## ZrTa₃AlC₅ (R3m, #160)
LDA results
volume: 10.9 Å³/atom

## CaNi3Si7 (R-3c)
PBE results
volume: 13.9 Å³/atom

## YScTaNbO₈ (P2, #3)
PET-OMat-S (machine-learned potential) results
volume: 12.6 Å³/atom

## SnSrNb2O6 (P4/mmm)
r²SCAN results
volume: 13.2 Å³/atom

## InAlO3 (P63/mmc)
SevenNet-0 (machine-learned potential) results
volume: 11.3 Å³/atom

## InGa₄N₄Sb (R3m, #160)
PBEsol results
volume: 15.0 Å³/atom

## cubic Cs₃Sb
PBE+D3(BJ) results
volume: 48.7 Å³/atom

## wurtzite LiBr
CHGNet 0.3.0 (machine-learned potential) results
volume: 25.7 Å³/atom
expt.: LiBr (Fm-3m): volume 20.81 Å³/atom (diffraction)

## ordered In₀.₇₅Ga₀.₂₅N (Pm, #6)
PBE results
volume: 15.0 Å³/atom

## TaFe₂ (Fd3̄m, #227)
EAM (force field) results
volume: 13.0 Å³/atom

## NbVN2 (Pmm2), -0.8% biaxial strain in the (001) plane
r²SCAN results
volume: 9.6 Å³/atom

## ScInGa₂O₆ (R3, #146), 38% unlike-species pairs, R3 ordering
PET-OMat-S+D3(BJ) (machine-learned potential) results
volume: 11.1 Å³/atom

## fergusonite LaNbO4 (C2/c)
MACE-MPA-0 (machine-learned potential) results
volume: 14.4 Å³/atom
expt.: volume 13.85 Å³/atom (diffraction)

## ordered Sc₀.₈Ga₀.₂N (R3̄m, #166)
PBEsol results
volume: 10.8 Å³/atom

## Hf₂Si₃C₃Sn₂ (R3m, #160)
LDA results
volume: 16.0 Å³/atom

## TaW₂N₃ (R32, #155)
PET-OMat-S (machine-learned potential) results
volume: 10.6 Å³/atom

## ordered CaTi₀.₅Zr₀.₅O₃ (P4/mmm, #123), pressure: 4.5 GPa
PET-OMAD-S (machine-learned potential) results
volume: 12.3 Å³/atom

## TaRuIrCo (Pmmm), -1.5% biaxial strain in the (100) plane
PET-OMat-S (machine-learned potential) results
volume: 13.8 Å³/atom

## Cd5S4Te (R3m)
SevenNet-0 (machine-learned potential) results
volume: 28.0 Å³/atom

## ordered InP₀.₂As₀.₈ (I4̄m2, #119), ε_[110] = +3%, uniaxial
r²SCAN results
volume: 28.2 Å³/atom

## Pb₆O (P3̄1c, #163)
MACE-MPA-0 (machine-learned potential) results
volume: 27.8 Å³/atom

## ordered Sr₀.₅Ca₀.₅SnO₃ (P4/mmm, #123)
PBEsol results
volume: 13.1 Å³/atom

## AgCrO₂ (C2/m, #12), (100)-plane biaxial strain: -2%
PBEsol results
volume: 11.3 Å³/atom
expt.: unstrained AgCrO2 (R-3m): volume 11.90 Å³/atom (diffraction)

## InScNP (P3m1, #156), (0001)-plane biaxial strain: +0.75%
PBE results
volume: 20.0 Å³/atom